Task: estimate the rev-vdW-DF2 result for La2Bi2O4I3Br (I4mm).
Answer: atomic volume 24.8 A^3/atom

Task: estimate the MACE-MPA-0 (machine-learned potential) result for cubic intermetallic Cd4LaGd3Pd8 (Pm-3m).
Answer: atomic volume 20.5 A^3/atom

Task: estimate the DFT (PBEsol) result for orthorhombic intermetallic Ba3Pd2Cd2 (Immm) (remark: doubtful: it relaxed to a cell whose proportions differ from the given one's by over 8%).
Answer: atomic volume 30.7 A^3/atom

Task: estimate the DFT (PBEsol) result for rhombohedral Sn5STe4 (R-3m).
Answer: atomic volume 29.4 A^3/atom

Task: estimate the DFT (PBEsol) result for NbMoCo5Al (Amm2).
Answer: atomic volume 11.8 A^3/atom

Task: estimate the hybrid DFT (HSE06) result for orthorhombic intermetallic Ba6Zn2HgIn3 (Immm).
Answer: atomic volume 37.6 A^3/atom

Task: estimate the DFT (r2SCAN) result for HfIrCoAl (I-4m2).
Answer: atomic volume 14.8 A^3/atom

Q: What does SevenNet-l3i5 (machine-learned potential) give for HoH2O2Cl (P21/m)?
A: The atomic volume is 12.1 A^3/atom.
As measured, it has a volume of 11.86 Å³/atom (140 K, diffraction).